Calculated properties

At the SevenNet-l3i5 (machine-learned potential) level, CdPbO3 [R32] (remark: without LO-TO splitting) shows a highest Γ-point phonon frequency of 536 cm⁻¹.
At the GGA-PBEsol level, NbAs [No. 109] (-2% biaxial strain in the (110) plane) shows a length of lattice vector a of 3.420 Å, a lattice parameter c of 11.36 Å, a mass per unit volume of 8.390 g/cm³, a mean nearest-neighbour distance of 2.554 Å, a d_min(Nb–first shell) of 2.554 Å and a maximum distance from Nb to its first-shell neighbors of 2.618 Å. When unstrained NbAs (I41md) is measured, a = 3.45, c = 11.671 Å (single crystal, 295 K, single-crystal X-ray diffraction). When unstrained NbAs (tetragonal, I41md) is measured, the density is 7.93 g/cm³.
According to r2SCAN meta-GGA, ordered ScTa0.5Nb0.5O4 [No. 3] (remark: doubtful) has an orientationally averaged effective hole mass (harmonic average) of 2.534 m₀.
According to GGA-PBEsol, Ni4Mg3Si3 [No. 6] has a computed band-gap energy of 0.00 eV.